Formula & Symmetry & Method & Result & expt. \\
\hline
AlLiSiO$_4$ & C222$_1$, #20 & r²SCAN & average volume per atom 11.5 Å3/atom & AlLiSiO4 (Pna21): volume 11.54 Å³/atom (diffraction) \\
LuLaTe$_3$ & Cmcm, #63 & BEEF-vdW & average volume per atom 33.9 Å3/atom & - \\
CuTlO & I$\bar{4}$m2, #119 & r²SCAN+rVV10 & net magnetization 0.00 μB per atom & - \\
NiLiF$_4$ & Cmm2, #35 & r²SCAN+U & theoretical band-gap energy 0.88 eV & - \\